monoclinic Mg3Zn3S2Se4 [Cm, No. 8] by HSE06 => calculated minimum direct band gap 3.012 eV
trigonal Hf2PtS6 [P-3m1, No. 164], uniaxial [11-20] strain of +1% by r2SCAN50+SOC => calculated minimum direct band gap 4.577 eV
ilmenite-type ZnSnO3, (0001) biaxial strain, ε = -3% by DD-r2SCANH => calculated minimum direct band gap 4.708 eV [expt.: unstrained ZnSnO3 (R-3): optical gap = 3.7 eV (at an unstated temperature, by optical absorption)]
ScAl3N4 [P3m1] by DD-r2SCANH => calculated minimum direct band gap 4.787 eV
monoclinic MgCu2GeTe3Se [Cm, No. 8], using the MgCu2SiTe3Se cell parameters by HSE06 => calculated minimum direct band gap 1.094 eV
hexagonal In2GaAlO6 [P-6m2, No. 187], (0001) biaxial strain, ε = +1.6% by PBE0 => calculated minimum direct band gap 4.402 eV
rhombohedral CsBiIn2Br6 [R3, No. 146] by HISS => calculated minimum direct band gap 3.393 eV, directionally averaged hole effective mass (harmonic mean) 1.084 m₀, shear modulus (VRH average) 1.63 GPa, modulus of elasticity (Hill average) 4.68 GPa, elastic stiffness coefficient c11 14.09 GPa, elastic stiffness coefficient c12 12.68 GPa
ilmenite-type NaNbO3, (0001) biaxial strain, ε = -1% by r²SCAN => calculated minimum direct band gap 4.634 eV [expt.: unstrained NaNbO3 (Pbcm): smallest direct gap = 4.45 eV (295 K, spectroscopic ellipsometry)]
monoclinic Al3InS6 [Cm, No. 8], (001) biaxial strain, ε = +1% by CAM-B3LYP => calculated minimum direct band gap 6.287 eV
KNa2P [Pmmn] by r2SCAN0 => calculated minimum direct band gap 1.784 eV
monoclinic Cd2Ge2P3Sb [C2, No. 5] by LDA => calculated minimum direct band gap 0.368 eV
tetragonal PbTiO3 [P4mm], +2% uniaxial strain along [100] by r²SCAN => calculated minimum direct band gap 2.894 eV